When hexagonal chromium disilicide (uniaxially strained by +2.4% along [0001], zero transverse strain) is calculated with PET-OMat-S+D3(BJ) (machine-learned potential), the minimum optical phonon frequency ω_min at the Γ point (imaginary modes negative) is 211.8 cm^-1.

We ran CHGNet 0.3.0 (machine-learned potential) on Cd2AsCl (P3m1) (under biaxial strain of -3.6% in the (0001) plane, other dimensions fixed) and found that its minimum optical phonon frequency ω_min at the Γ point (imaginary modes negative) is 25.26 cm^-1.

When Sc2SnTe4 (R-3m) is calculated with rVV10, the minimum optical phonon frequency ω_min at the Γ point (imaginary modes negative) is 39.41 cm^-1.

We ran SevenNet-0 (machine-learned potential) on PtNiSr (Imma) and found that its minimum optical phonon frequency ω_min at the Γ point (imaginary modes negative) is 60.64 cm^-1.

When Ta2PbLi2O7 (I4/mmm) is calculated with SevenNet-0 (machine-learned potential), the minimum optical phonon frequency ω_min at the Γ point (imaginary modes negative) is -51.24 cm^-1.

When Al2InP3 (P3m1) (uniaxial strain ∥ [1-100]: +2%) is calculated with PBE, the minimum optical phonon frequency ω_min at the Γ point (imaginary modes negative) is 64.96 cm^-1, the average high-frequency dielectric constant is 8.993 and the isotropically averaged refractive index n(λ → ∞) is 2.999.

We ran SevenNet-l3i5 (machine-learned potential) on Nb2TiN3 (C2/m) and found that its minimum optical phonon frequency ω_min at the Γ point (imaginary modes negative) is -72.24 cm^-1.

When SrPtSb (P-6m2) (-0.75% biaxial strain in the (0001) plane) is calculated with PBEsol, the minimum optical phonon frequency ω_min at the Γ point (imaginary modes negative) is 71.73 cm^-1.

When a 2D sheet of tungsten disulphide is calculated with r²SCAN, the minimum optical phonon frequency ω_min at the Γ point (imaginary modes negative) is 293.7 cm^-1.

We ran rSCAN on 2H-SiC (P63mc) (+1.5% biaxial strain in the (0001) plane) and found that its minimum optical phonon frequency ω_min at the Γ point (imaginary modes negative) is 271.3 cm^-1.

We ran PBE on cubic perovskite yttrium monoaluminate (external pressure of 5 GPa) and found that its minimum optical phonon frequency ω_min at the Γ point (imaginary modes negative) is -64.99 cm^-1 and its average high-frequency dielectric constant is 4.638. When YAlO3 (orthorhombic distorted perovskite (Pbnm), Pnma) at ambient pressure is measured, the electronic permittivity is 3.7 (single crystal, along c, 300 K, spectroscopic ellipsometry).

When Co3TaTi2 (Cm) is calculated with PET-OMat-S (machine-learned potential), the minimum optical phonon frequency ω_min at the Γ point (imaginary modes negative) is 75.54 cm^-1.

When HgPb2S2Te (P3m1) is calculated with PBEsol, the minimum optical phonon frequency ω_min at the Γ point (imaginary modes negative) is 27.93 cm^-1.

We ran PET-OMat-S (machine-learned potential) on FeB-type titanium monosilicide and found that its minimum optical phonon frequency ω_min at the Γ point (imaginary modes negative) is 166.3 cm^-1.

When Li2MgI4 (P-42m) is calculated with PET-OMAD-S (machine-learned potential), the minimum optical phonon frequency ω_min at the Γ point (imaginary modes negative) is 37.25 cm^-1.

We ran r²SCAN+rVV10 on MoSeTe (R3m) (+6.75% shear, axes [1-100] and [11-20]) and found that its minimum optical phonon frequency ω_min at the Γ point (imaginary modes negative) is 137.5 cm^-1.

We ran PBE on lead(II) metasilicate (R32) and found that its minimum optical phonon frequency ω_min at the Γ point (imaginary modes negative) is -91.75 cm^-1.

We ran r²SCAN on Cd3Y (Fm-3m) and found that its minimum optical phonon frequency ω_min at the Γ point (imaginary modes negative) is 96.01 cm^-1.

When CuLi2Br3 (P-3m1) is calculated with PBEsol, the minimum optical phonon frequency ω_min at the Γ point (imaginary modes negative) is 40.39 cm^-1, the average high-frequency dielectric constant is 4.566, the isotropically averaged refractive index n(λ → ∞) is 2.137 and the birefringence (ne − no) is -0.085.

When ZnMgSeTe (Pmm2) ((001) biaxial strain, ε = +1%) is calculated with PET-OMat-S (machine-learned potential), the minimum optical phonon frequency ω_min at the Γ point (imaginary modes negative) is 58.03 cm^-1.

When Zr2P2S (P63/mmc) is calculated with PET-MAD-S 1.6 (machine-learned potential) (remark: doubtful: it relaxed to a cell whose proportions differ from the given one's by over 8%), the minimum optical phonon frequency ω_min at the Γ point (imaginary modes negative) is 21.57 cm^-1.

When Al8CaBa (Cmmm) is calculated with MACE-MPA-0 (machine-learned potential), the minimum optical phonon frequency ω_min at the Γ point (imaginary modes negative) is 78.07 cm^-1.

When SnZr3 (Fm-3m) (uniaxially strained by +4.5% along [111], zero transverse strain) is calculated with SevenNet-0 (machine-learned potential), the minimum optical phonon frequency ω_min at the Γ point (imaginary modes negative) is 81.57 cm^-1.

When Ti3WGe3Si5 (P2) is calculated with PET-OMAD-S (machine-learned potential), the minimum optical phonon frequency ω_min at the Γ point (imaginary modes negative) is 101.8 cm^-1.

When Pb3SSe2 (P-3m1) is calculated with LDA, the minimum optical phonon frequency ω_min at the Γ point (imaginary modes negative) is 40.33 cm^-1.

When Sn2SrMg2S5 (I4/mmm) is calculated with SevenNet-0 (machine-learned potential), the minimum optical phonon frequency ω_min at the Γ point (imaginary modes negative) is -77.51 cm^-1.

When La2FeAlO6 (P4/mmm) is calculated with CHGNet 0.3.0 (machine-learned potential), the minimum optical phonon frequency ω_min at the Γ point (imaginary modes negative) is -88.74 cm^-1.

We ran SevenNet-l3i5 (machine-learned potential) on TiSnPb2O6 (P4mm) and found that its minimum optical phonon frequency ω_min at the Γ point (imaginary modes negative) is 41.44 cm^-1.

We ran non-SCC DFTB (tight binding) on β-trisilicon tetranitride and found that its minimum optical phonon frequency ω_min at the Γ point (imaginary modes negative) is 132.5 cm^-1.

We ran PW91 on a 2D sheet of hafnium(IV) telluride (ε_biax = +3% in plane) and found that its minimum optical phonon frequency ω_min at the Γ point (imaginary modes negative) is 76.61 cm^-1.

We ran PET-OMat-S (machine-learned potential) on RuPdNi2Ge4 (Pm) and found that its minimum optical phonon frequency ω_min at the Γ point (imaginary modes negative) is 84.32 cm^-1.

We ran PBEsol on L12 Au3Pd (Pm-3m) (uniaxial strain ∥ [001]: -3%) and found that its minimum optical phonon frequency ω_min at the Γ point (imaginary modes negative) is 89.47 cm^-1.